Computed values

rev-vdW-DF2 gives CuO (space group P4/nmm, tetragonal) a density of 5.591 g/cm³, an average distance from each atom to its closest neighbor of 1.946 Å, a lattice constant a of 3.839 Å, a lattice parameter c of 3.206 Å and an average distance from the Cu site to its 4 nearest neighbors of 1.946 Å. In the lab, CuO (C2/c) shows a density of 6.45 g/cm³ (298 K).
r2SCAN predicts that NbLi3O4 (space group Pnma, orthorhombic) has a mean atomic volume of 12 A^3/atom. In the lab, NbLi3O4 (C2/m) shows a volume of 9.39 Å³/atom (20 K, diffraction).
PET-MAD-S 1.6 (machine-learned potential) predicts that B2NP (space group R3m) has a bulk elastic modulus of 227 GPa.
RPBE gives HfO2 (space group P42/nmc) (+2% biaxial strain in the (110) plane, other dimensions held) a calculated minimum direct energy gap of 4.857 eV. In experiments on unstrained HfO2 (monoclinic, P21/c), the smallest direct gap is 5.61 eV (powder, 300 K, diffuse reflectance).
SCAN predicts that HfZrCa2O6 (space group P4mm, tetragonal) has a calculated band gap of 4.1 eV.
SevenNet-0 (machine-learned potential) predicts that Ti2NF2Cl (space group Pmmm) has a lowest ω_opt(Γ) (< 0 if imaginary) of 104.3 cm⁻¹.
GFN1-xTB (tight binding) gives a sheet of W2MoS4Se2 (-1.5% biaxial strain in its plane) an E(ε) − E(0) of 5.398 meV per atom and an average in-plane stress (tensile positive) of -1.950 N/m.
PET-OMat-S (machine-learned potential) predicts that ScGa5N6 (space group Cm, monoclinic) has a lowest ω_opt(Γ) (< 0 if imaginary) of 129.3 cm⁻¹.